{"compound": "antiperovskite Sr3SnO", "method": "PBE0", "volume [Å^3/atom]": 27.3}
{"compound": "Hf5ZrSn2Ge", "space_group": "Amm2, No. 38", "method": "DFT-PBEsol", "volume [Å^3/atom]": 20.8}
{"compound": "Zn4Hg4TeSSe6", "space_group": "Pm, No. 6", "method": "DFT-HSE06", "volume [Å^3/atom]": 26.5}
{"compound": "GaAlBAs3", "space_group": "Imm2, No. 44", "method": "MACE-MPA-0 (machine-learned potential)", "volume [Å^3/atom]": 20.2}
{"compound": "BaCa2Au2", "space_group": "I4/mmm, No. 139", "method": "DFT-r2SCAN", "volume [Å^3/atom]": 31.2}
{"compound": "CaLa2Ni2", "space_group": "Cmmm, No. 65", "method": "r2SCAN+rVV10", "volume [Å^3/atom]": 26.2}
{"compound": "RuFeP4", "space_group": "P2/m", "method": "SevenNet-0 (machine-learned potential)", "volume [Å^3/atom]": 13.8}
{"compound": "CsRbSe", "space_group": "P4/nmm", "method": "SevenNet-0 (machine-learned potential)", "volume [Å^3/atom]": 48.1}
{"compound": "FePd6Au5", "space_group": "Cmmm, No. 65", "method": "EAM (force field)", "volume [Å^3/atom]": 15.4}
{"compound": "LiGaS2", "space_group": "Cm", "method": "SevenNet-l3i5 (machine-learned potential)", "volume [Å^3/atom]": 18.3, "expt.": "LiGaS2 (Pna21): volume 20.01 Å³/atom (diffraction)"}
{"compound": "wurtzite CdO", "method": "CHGNet 0.3.0 (machine-learned potential)", "volume [Å^3/atom]": 17.1, "expt.": "CdO (Fm-3m): volume 12.94 Å³/atom (diffraction)"}
{"compound": "V2CdBr6", "space_group": "C2/m, No. 12", "method": "r2SCAN+D3(BJ)", "volume [Å^3/atom]": 26.8}